At the PBE level, alpha-cadmium sulfate (+2% (100) biaxial strain) shows a calculated lowest direct band-gap energy E$_{dir}$ of 3.137 eV. At the PBE level, Ni4GeSi3 (space group Pm) (+1.5% biaxial strain in the (001) plane) shows a largest Ni–ligand distance in the first coordination shell of 2.860 angstrom and an out-of-plane strain ε$_⊥$ for the (001) orientation of -1.381 %. According to LDA, Pb3HfTi2O9 (space group Cmmm) has a density of 9.283 g/cm³, an average nearest-neighbor distance of 2.076 angstrom, a lattice constant a of 5.586 angstrom, a cell length b of 16.75 angstrom, a cell parameter along the c axis of 3.975 angstrom and an average distance from the Hf site to its 6 nearest neighbors of 2.030 angstrom. According to LDA, a 2D sheet of HfTe$_2$I$_2$ has an electron affinity of 4.43 eV. According to r2SCAN+D3(BJ), gallium selenide (space group P6$_3$/mmc, No. 194) (initialized in the wurtzite phase) has an electronic density of states near the Fermi level (within about 0.2 eV) of 0.285 states/eV per atom, a mean Fermi velocity ⟨v$_F$⟩ of 6.449 10⁵ m/s and an energy per atom referenced to the P$\bar{6}$m2 structure of 336.6 meV per atom. At the PBE level, HfWN$_2$ (space group P$\bar{6}$, No. 174) (+1.6% (0001) biaxial strain) shows a lattice constant a of 5.338 angstrom, a cell parameter along the c axis of 5.811 angstrom, a density of 13.56 g/cm³, an average nearest-neighbor distance of 2.120 angstrom, a smallest first-neighbour distance of tungsten of 2.037 angstrom and a largest W–ligand distance in the first coordination shell of 2.171 angstrom. At the r2SCAN+rVV10 level, Mo3WS8 (space group Imm2) shows a calculated electronic band gap of 1.03 eV. According to PBE+D3(BJ), Re$_4$SSe$_5$Te$_2$ (space group Pm, No. 6) has an electronic density of states near the Fermi level (within about 0.4 eV) of 0.300 states/eV per atom. At the SevenNet-0 (machine-learned potential) level, Sr2HfRuO6 (space group I4/m) shows a volume of 13.2 A^3/atom. At the PBEsol level, TiGe$_3$O$_8$ (space group Immm, No. 71) (lattice parameters set to SiGe$_3$O$_8$ values) (remark: doubtful) shows a conduction-band effective mass of 1.32 mₑ. According to mBJ, SrMgFeH6 (space group F-43m) has a conduction-band effective mass of 1.44 mₑ. At the PBEsol level, CuCr$_2$S$_2$Te$_2$ (space group Cm, No. 8) (-1.5% (100) biaxial strain) shows a volume of 19.4 A^3/atom. According to PBE, Ba$_3$Hf$_3$Al$_2$N$_2$ (space group P$\bar{4}$m2, No. 115) (remark: doubtful) has a formation energy from the elements of -0.20 eV atom⁻¹. At the LDA level, Ag (space group R-3m) (+3% uniaxial strain along [1-100]) shows an electronic density of states near the Fermi level (within about 0.2 eV) of 0.283 states/eV per atom, a mean Fermi velocity ⟨v$_F$⟩ of 13.11 10⁵ m/s and an applied uniaxial stress (σ > 0 for tension) of 3.096 GPa. According to AM05, Cu3Sb (space group Pmmn) (on the lattice of Ni3Sb) has an electronic density of states near the Fermi level (within about 0.2 eV) of 0.154 states/eV per atom. Experiment gives Fe3Ge (P63/mmc) a volume of 12.21 Å³/atom (diffraction). At the PET-OMat-S (machine-learned potential) level, Fe3Ge (space group Pm-3m) shows a volume of 12.0 A^3/atom.